compound & space group & case & functional & remark & calculated bandgap [eV] & expt. \\
\hline
BaSbAsO6 & P312 & (11-20) surface, 10.3 Å film & r2SCAN+rVV10 & - & 3.12 & - \\
PdTeI & P42/mmc & - & DFT-HSE06 & - & 0.00 & - \\
MnV2Ti & Immm & (010) surface plane, 12.4 Å thick layer & DFT-HSE06 & - & 0.00 & - \\
BiZnCu & Cmcm & - & DFT (LDA) & - & 0.00 & - \\
Nb3Ta2Te4 & Cm & - & DFT-HSE06 & - & 0.00 & - \\
TiMnF6 & Fm-3m & (001) surface plane, 11.9 Å thick layer & DFT-r2SCAN & - & 1.69 & - \\
Ag6Sr2Ba & P6/mmm & - & HISS & - & 0.00 & - \\
In3P2As & I-4m2 & - & B1WC & - & 0.95 & - \\
MnHf6P2 & P-62m & - & DFT-HSE06 & - & 0.00 & - \\
Pt2YBa & P4/mmm & (110) surface plane, 5.0 Å thick layer & MS-PBEl & - & 0.00 & - \\
VLaO4 & I4_1/a & - & DFT-HSE06 & - & 4.79 & VLaO4 (monoclinic monazite, P21/c): band gap 3.5 eV (powder) \\
Sn2Ca6O & P-3m1 & - & DFT-PBEsol & - & 0.00 & - \\
Fe2CsSe3 & Cmcm & (110) surface plane, 7.4 Å thick layer & DFT-PBEsol & - & 0.00 & - \\
WSi2C3 & - & (010) film, about 14 Å thick (on the ordered crystal's own axes), with Sn for the outermost C & DFT-HSE06 & - & 0.00 & - \\
TaHfCN & R-3m & (11-20) surface plane, 6.3 Å thick layer & DFT-HSE06 & - & 0.00 & - \\
Nb2Zr2C3 & R-3m & (11-20) surface plane, 4.8 Å thick layer & DFT-HSE06 & - & 0.00 & - \\
SnCuCa & P4/nmm & (100) surface plane, 8.9 Å thick layer & DFT-HSE06 & - & 0.00 & - \\
AlTaTiN & P-6m2 & (11-20) surface plane, 6.0 Å thick layer & HSE12s+SOC & - & 0.00 & - \\
MgK2GeS4 & C2 & - & WC & - & 2.98 & - \\
corundum-type V2O3 & - & (10-11) surface plane, 7.9 Å thick layer & DFT-HSE06 & doubtful & 0.51 & bulk V2O3 (phase not stated): band gap 0.66 eV (low-temperature insulating phase) \\
CuHfSi2 & - & (100) thin film, t ≈ 7 Å, outermost Cu atoms replaced with Au & DFT-HSE06 & - & 0.00 & - \\
PtSrO3 & R-3 & - & DFT-HSE06 & - & 3.14 & - \\
CrLiRb2I6 & P-3m1 & - & DFT-HSE06 & - & 1.94 & - \\
Ba2NH & P-3m1 & (11-20) surface plane, 5.8 Å thick layer & DFT-HSE06 & - & 1.17 & - \\